ZrHfS4, freestanding sheet, in the HfTiS4 lattice by DFT-r2SCAN -> directionally averaged hole effective mass (harmonic mean) 0.255 m₀
KScHf2O6 in Amm2, at 5 GPa by DFT-PBEsol -> directionally averaged hole effective mass (harmonic mean) 1.728 m₀
CuPt-ordered InGaP2 in R3m by GLLB-SC -> directionally averaged hole effective mass (harmonic mean) 0.218 m₀
Pb2YTaS6 in C2/m, on the lattice of Pb2BiTaS6 by DFT-PBE (remark: doubtful) -> directionally averaged hole effective mass (harmonic mean) 0.685 m₀
Y3CF5 in P-62m, at 2 GPa by DFT-r2SCAN (remark: doubtful) -> directionally averaged hole effective mass (harmonic mean) 0.624 m₀
moganite (silicon(IV) oxide) by mBJ (remark: doubtful) -> directionally averaged hole effective mass (harmonic mean) 3.889 m₀
CdSnSi2O6 in C2/c, -1.2% biaxial strain in the (001) plane by DFT-r2SCAN -> directionally averaged hole effective mass (harmonic mean) 1.389 m₀, strain energy per atom 2.374 meV/atom, average of the two in-plane principal stresses (tension taken as positive) -2.248 GPa
Al2YLaO6 in R32 by DFT (LDA) (remark: doubtful) -> directionally averaged hole effective mass (harmonic mean) 0.975 m₀
Ti2PbSrO6 in Imm2, under uniaxial strain of -1.5% in the [001] direction by PBE+U (remark: doubtful) -> directionally averaged hole effective mass (harmonic mean) 1.388 m₀
ScYSi2O7 in C2, (001) biaxial strain, ε = +3.6% by DFT-r2SCAN (remark: doubtful: two programs disagree under PBEsol) -> directionally averaged hole effective mass (harmonic mean) 2.127 m₀
Al2CuAgSe4 in I-4 by DFT-PBEsol -> directionally averaged hole effective mass (harmonic mean) 0.346 m₀, polycrystalline shear modulus in the Voigt-Reuss-Hill approximation 23.19 GPa, Young's modulus (Voigt–Reuss–Hill average) 62.42 GPa, c11 87.78 GPa, c12 56.97 GPa
SnZnCs6S6 in Cm, (100) biaxial strain, ε = +2.4% by DFT-PBEsol (remark: doubtful) -> directionally averaged hole effective mass (harmonic mean) 8.486 m₀
BiNaCs2F6 in Fm-3m, in the Cs2CuBiF6 lattice by DFT-PBEsol -> directionally averaged hole effective mass (harmonic mean) 5.334 m₀
GaScN2 in R-3m by r²SCAN+rVV10 -> directionally averaged hole effective mass (harmonic mean) 0.662 m₀, polycrystalline shear modulus in the Voigt-Reuss-Hill approximation 116.8 GPa, Young's modulus (Voigt–Reuss–Hill average) 299.5 GPa, c11 449.2 GPa, c12 142.2 GPa
BaSr2Sn3O9 in P-3m1 by DFT-PBEsol (remark: doubtful) -> directionally averaged hole effective mass (harmonic mean) 0.994 m₀
TaPb2ScO6 in Pmm2 by DFT (LDA) (remark: doubtful) -> directionally averaged hole effective mass (harmonic mean) 0.523 m₀
In4Al3P3As4 in R3m, -1% biaxial strain in the (0001) plane by DFT-PBE (remark: doubtful: the gap is so narrow that the bands may be inverted) -> directionally averaged hole effective mass (harmonic mean) 0.112 m₀
WSnO5 in Pmm2 by DFT-PBE (remark: doubtful) -> directionally averaged hole effective mass (harmonic mean) 1.792 m₀
bismuth(I) bromide in C2/m by DFT (LDA) (remark: doubtful: the gap is so narrow that the bands may be inverted) -> directionally averaged hole effective mass (harmonic mean) 0.310 m₀
2H-tungsten(IV) sulfide by optB86b-vdW -> directionally averaged hole effective mass (harmonic mean) 0.711 m₀, polycrystalline shear modulus in the Voigt-Reuss-Hill approximation 43.00 GPa, Young's modulus (Voigt–Reuss–Hill average) 103.9 GPa, c11 245.2 GPa, c12 54.61 GPa; vs lab value: WS2 (P63/mmc): Young's modulus 302.4 GPa (monolayer); WS2 (single-layer 2H, P63/mmc): hole mass 0.45 m_e (monolayer, doped, 85 K, ARPES)
In2AlSc3N6 in P31m by DFT-PBEsol -> directionally averaged hole effective mass (harmonic mean) 1.380 m₀
Al2InSb3 in P3m1 by PBE+D4 -> directionally averaged hole effective mass (harmonic mean) 0.095 m₀
SiGe in R3m, (11-20) biaxial strain, ε = +1% by DFT-PBE -> directionally averaged hole effective mass (harmonic mean) 0.100 m₀, strain energy per atom 2.320 meV/atom, average of the two in-plane principal stresses (tension taken as positive) 1.681 GPa
InAl2N3 in Cmc21 by DFT (LDA) -> directionally averaged hole effective mass (harmonic mean) 0.570 m₀
Ta2LuLaO8 in C2, (001) biaxial strain, ε = -1% by DFT-PBE (remark: doubtful) -> directionally averaged hole effective mass (harmonic mean) 2.027 m₀
SnRbCsBr2Cl4 in I-4m2, [100], [001] shear strain component = +3% by DFT-PBE (remark: doubtful: the differences between the cells may be largely numerical noise or rounding) -> directionally averaged hole effective mass (harmonic mean) 1.580 m₀
HfSiC2 in P3m1, (11-20) biaxial strain, ε = -0.5% by PBE+SOC (remark: doubtful) -> directionally averaged hole effective mass (harmonic mean) 0.835 m₀
Al3B4N7 in Cm, at p = 2 GPa by DFT (LDA) -> directionally averaged hole effective mass (harmonic mean) 1.188 m₀
AlInO3 in R3c by WC -> directionally averaged hole effective mass (harmonic mean) 2.812 m₀
hafnium germanate in P-421m by PBE+U -> directionally averaged hole effective mass (harmonic mean) 2.044 m₀
Al3ScN4 in Cm, +2% biaxial strain parallel to (100), zero out-of-plane strain by vdW-DF2 -> directionally averaged hole effective mass (harmonic mean) 2.696 m₀
ScCu2InO4 in C2/m by DFT-PBE (remark: doubtful) -> directionally averaged hole effective mass (harmonic mean) 3.721 m₀